First-principles data

According to DSH, SrClI [No. 12] (in the unit cell of CaClI) has a theoretical band gap of 6.26 eV.

At the DFT (PBEsol) level, SnIn5Ru6 [No. 65] (-1% (001) biaxial strain) shows a theoretical band gap of 0.00 eV.

At the DFT (PBEsol) level, Ta6HfRu [I4/mmm] shows a theoretical band gap of 0.00 eV.

According to MN15-L, PtRb2BrCl2I [No. 38] has a theoretical band gap of 1.55 eV.

At the r2SCAN+rVV10 level, Ge2Cu3ZnO6 [No. 99] shows a theoretical band gap of 0.00 eV.

According to DFT (LDA), Hf2NbSnS8 [P2/m] (+2% uniaxial strain along [001], other dimensions held) has a theoretical band gap of 0.00 eV.

According to evGW0@r2SCAN, VTlF8 [No. 38] (+2% strain along [001], no Poisson relaxation) has a theoretical band gap of 4.57 eV.

At the HSEsol level, ZnBeTe2 [No. 33] shows a theoretical band gap of 2.66 eV.

According to OFR2, TiSe2 [No. 186] (under 2 GPa pressure) has a theoretical band gap of 0.00 eV. When TiSe2 (1T, normal state (1x1x1), P-3m1) at ambient pressure is measured, the band gap is 0.08 eV (300 K, ARPES).

At the N12-SX level, VNa2LiSe4 [No. 121] shows a theoretical band gap of 1.79 eV.

At the revM06 level, TiZr3O8 [No. 121] (+1.6% (001) biaxial strain) shows a theoretical band gap of 7.23 eV.

At the GFN1-xTB (tight binding) level, SiGeC2 [No. 156] (under 4 GPa pressure) shows a theoretical band gap of 2.69 eV.